Simulation summary

With PET-OMat-S (machine-learned potential), we obtain for Ru6Ga5P (ruthenium gallium phosphide) (Immm) a VRH shear modulus G of 78.78 GPa, a Young's modulus (Voigt–Reuss–Hill average) of 209.1 GPa, a Poisson's ratio from the Hill-averaged bulk and shear moduli of 0.327, a polycrystalline P-wave velocity of 5.541 km s⁻¹, an aggregate shear-wave velocity V_S of 2.807 km s⁻¹ and a θ_D from the mean sound velocity of 392.0 K.
With MACE-MPA-0 (machine-learned potential), we obtain for In2AlAs2Sb (P-3m1) (-0.5% biaxial strain parallel to (0001)) an E_strained − E_unstrained of 0.272 meV atom⁻¹ and a mean biaxial stress (tension positive) of -0.367 GPa.
Calculations on UAgSn intermetallic (P63/mmc) with SevenNet-l3i5 (machine-learned potential) yield an atomic volume of 22 Å³/atom.
Calculations on Mg2RuFeO6 (magnesium ruthenium iron oxide) (R3) (R3 site ordering, fraction of unlike pairs = 77%) with HSE06 (remark: doubtful) yield a calculated E_g of 1.9 eV.
Calculations on diindium trioxide (Cmc21) (-3% biaxial strain parallel to (001)) with HSEsol yield a calculated E_g of 2.7 eV. Experiment gives unstrained In2O3 (Ia-3) a band gap of 2.61 eV.
With r2SCAN, we obtain for SrCaPd2Al4Si2 (C2) (-2.4% biaxial strain parallel to (100)) (remark: doubtful) an E_strained − E_unstrained of 11.21 meV atom⁻¹.
With r2SCAN, we obtain for In2AsP (P1) an atomic volume of 27 Å³/atom.
Calculations on niobium(II) oxide (Pm-3m) with HSE06 yield a near-Fermi-level density of states (DOS, window half-width ≈ 0.2 eV) of 0.236 states/eV per atom.
With BEEF-vdW, we obtain for Sc4S2SeTe3 (Imm2) an enthalpy of formation of -1.1 eV atom⁻¹.
Calculations on PtPd2Sn intermetallic (P4/mmm) with PBEsol yield an atomic volume of 16 Å³/atom.
With MACE-MPA-0 (machine-learned potential), we obtain for C15 ScCo2 a polycrystalline P-wave velocity of 5.668 km s⁻¹, an aggregate shear-wave velocity V_S of 2.793 km s⁻¹ and a θ_D from the mean sound velocity of 390.6 K. In the lab, ScCo2 (Fd-3m) shows a Debye temperature of 457 K (MgCu2 type, calorimetric, extrapolated to 0 K).
Calculations on SrPd5Ge2 (strontium palladium germanide) (Immm) (at 3 GPa) with PBEsol yield an atomic volume of 17 Å³/atom.
With HSE06, we obtain for Nb2Mg intermetallic (I4/mmm) a bulk elastic modulus of 97 GPa.
With BEEF-vdW, we obtain for ZnCu7 intermetallic (Fm-3m) an atomic volume of 13 Å³/atom.
Calculations on W3MoN4 (tungsten molybdenum nitride) (Pmm2) with PET-OMAD-S (machine-learned potential) yield an energy relative to the ordered Imm2 structure of 0.459 meV atom⁻¹.
Calculations on Zr3Sn intermetallic (P63/mmc) with PBEsol yield a calculated E_g of 0.0 eV. Experiment gives Zr3Sn (A15, Pm-3n) a band gap of 0 eV (a metal, no gap).
Calculations on Sn5SSe3Te (I4mm) (uniaxially strained by -1% along [001]) with HSE03 (remark: doubtful: the gap is so narrow that the bands may be crossed or inverted) yield a calculated direct band gap of 0.158 eV.
Calculations on Co3Cu2Pd2Ni (P-4m2) with MACE-MPA-0 (machine-learned potential) (remark: without LO-TO splitting) yield a highest-frequency Γ mode without LO–TO splitting of 221 1/cm.
With PBEsol, we obtain for Zr3PtNiAgAl3 (P-6) an elastic stiffness c33 of 165.6 GPa, an elastic stiffness c44 of 91.28 GPa, a Poisson's ratio from the Hill-averaged bulk and shear moduli of 0.336, a polycrystalline P-wave velocity of 5.279 km s⁻¹, an aggregate shear-wave velocity V_S of 2.624 km s⁻¹ and a θ_D from the mean sound velocity of 340.3 K.
Calculations on FeNi5Pd intermetallic (Imm2) with SevenNet-0 (machine-learned potential) yield a VRH shear modulus G of 63.35 GPa, a Young's modulus (Voigt–Reuss–Hill average) of 172.3 GPa, a Poisson's ratio from the Hill-averaged bulk and shear moduli of 0.360, a polycrystalline P-wave velocity of 5.563 km s⁻¹, an aggregate shear-wave velocity V_S of 2.601 km s⁻¹ and a θ_D from the mean sound velocity of 385.7 K.
With r2SCAN, we obtain for HgZn6S7 (mercury zinc sulfide) (R3m) a hole conductivity effective mass (directional harmonic mean) of 0.600 m_0.
Calculations on scheelite-type LuVO4 (I41/a) (+1% uniaxial strain along [110]) with PBEsol yield an atomic volume of 11 Å³/atom. Experiment gives unstrained LuVO4 (I41/amd) a volume of 12.80 Å³/atom (298 K, diffraction).
Calculations on PrPtPdAl intermetallic (P63mc) with PBEsol yield a near-Fermi-level density of states (DOS, window half-width ≈ 0.2 eV) of 2.140 states/eV per atom, a spin polarisation of the electronic states near the Fermi level of 78.93 % and a maximum local spin moment of 1.904 μ_B.
With HSE06, we obtain for AuNi2InSb (gold nickel indium antimonide) (P3m1) an enthalpy of formation of -0.2 eV atom⁻¹.